First-principles data

Compound & Symmetry & Case & Functional & Remark & Energy of formation [eV/atom] & observed \\
\hline
CsSbSe$_{2}$ & P2$_{1}$/c, No. 14 & - & PBE+D3 & - & -0.71 & - \\
CuFeS2 & I-42d & - & rev-vdW-DF2 & - & -0.41 & formation enthalpy -194.9 kJ/mol (chalcopyrite, 298.15 K) \\
Cu2CoSnS4 & I-42m & - & vdW-DF2 & - & -0.43 & - \\
ErPt$_{2}$ & Fd$\bar{3}$m, No. 227 & - & BEEF-vdW & - & -1.07 & formation enthalpy -323.3 kJ/mol (powder, direct synthesis calorimetry) \\
Fe$_{2}$SiO$_{4}$ olivine & - & - & revPBE+D3 & D3 may have made this false & -1.69 & formation enthalpy -1479.9 kJ/mol (fayalite, 298 K) \\
CaSi$_{2}$B$_{2}$O$_{8}$ & Pnma, No. 62 & - & BLYP & - & -2.84 & - \\
YAu$_{2}$ & I4/mmm, No. 139 & - & DFT-PBEsol & - & -0.88 & formation enthalpy -253.8 kJ/mol, or -0.8768 eV/atom (high-temperature direct synthesis calorimetry) \\
K$_{2}$CuNbS$_{4}$ & Fddd, No. 70 & - & rVV10 & - & -1.12 & - \\
BaFeSi$_{4}$O$_{10}$ & P4/ncc, No. 130 & - & vdW-DF-cx & - & -2.67 & - \\
pyrochlore Yb$_{2}$Ti$_{2}$O$_{7}$ & - & - & PBE+D3 & - & -3.10 & - \\
L12 LuPt$_{3}$ & - & - & r2SCAN+D4 & - & -1.12 & - \\
Ir$_{2}$S$_{3}$ & Pbcn, No. 60 & - & revPBE+D3 & - & -0.48 & formation enthalpy -234 kJ/mol \\
C14 Laves phase NbFe$_{2}$ & - & - & PET-OMat (a learned potential that was trained on PBE), at its own relaxed structure and not DFT's & - & -0.13 & formation enthalpy -40.8 kJ/mol, or -0.141 eV/atom (C14 Laves (MgZn2 type), drop solution calorimetry) \\
KCu$_{3}$S$_{2}$ & C2/m, No. 12 & - & RPBE & - & -0.42 & - \\
GdVO$_{4}$ & I4$_{1}$/amd, No. 141 & - & r2SCAN+rVV10 & - & -3.29 & - \\
Nowotny–Juza LiZnP & - & - & DFT-HSE06 & - & -0.64 & - \\
Cs2AgBiBr6 & Fm-3m & - & DFT-r2SCAN & - & -1.31 & - \\
L12 FeNi$_{3}$ & Pm$\bar{3}$m, No. 221 & - & DFT (LDA) & - & -0.03 & - \\
TlAgSe2 & P-31m & - & vdW-DF-cx & - & 0.13 & - \\
TaCl$_{3}$ & C2/m, No. 12 & - & MACE-MPA-0 (a learned potential that was trained on PBE), at its own relaxed structure and not DFT's & - & -1.15 & TaCl3 (phase not stated): formation enthalpy -1.4 eV/atom \\
Bi2WO6 & Pca21 & - & BLYP & - & -1.78 & formation enthalpy -1441 kJ/mol (oxide-melt solution calorimetry) \\
β-HfB$_{2}$O$_{5}$ & - & - & BEEF-vdW & - & -2.77 & - \\
TiS$_{3}$ & P2$_{1}$/m, No. 11 & - & DFT-PBE & - & -0.98 & - \\
cadmium thiogallate (CdGa$_{2}$S$_{4}$) & - & - & revTPSS & - & -0.68 & - \\
cotunnite (PbCl$_{2}$) & Pnma, No. 62 & - & DFT-HSE06 & - & -1.23 & formation enthalpy -83.4 kcal/mol, or -1.21 eV/atom (298 K) \\
AgAsSe$_{2}$ & R$\bar{3}$m, No. 166 & - & DFT (LDA) & - & -0.08 & AgAsSe2 (phase not stated): formation enthalpy -54.4 kJ/mol (298 K, EMF) \\
almandine garnet Fe$_{3}$Al$_{2}$Si$_{3}$O$_{12}$ & - & - & DFT-PBEsol & - & -2.26 & formation enthalpy -5264.7 kJ/mol (almandine, 298 K) \\
Ca3Cr2Si3O12 & Ia-3d & - & revTPSS & - & -2.83 & formation enthalpy -6034.6 kJ/mol, or -3.1272 eV/atom (uvarovite, 298 K) \\
CoCO3 & R-3c & on the r2SCAN+U structure & RPA & from ferromagnetic hcp Co and O₂ molecules & -1.40 & formation enthalpy -172.39 kcal/mol (298 K) \\
cubic CdS & F$\bar{4}$3m, No. 216 & - & SCAN & - & -0.78 & formation enthalpy -147.6 kJ/mol (powder, 298 K, oxide melt drop solution calorimetry) \\
ZrSiS & P4/nmm, No. 129 & - & PBE0 & - & -1.36 & - \\
strontianite (SrCO3) & Pnma & - & revPBE & - & -2.16 & formation enthalpy -1220.1 kJ/mol (298 K) \\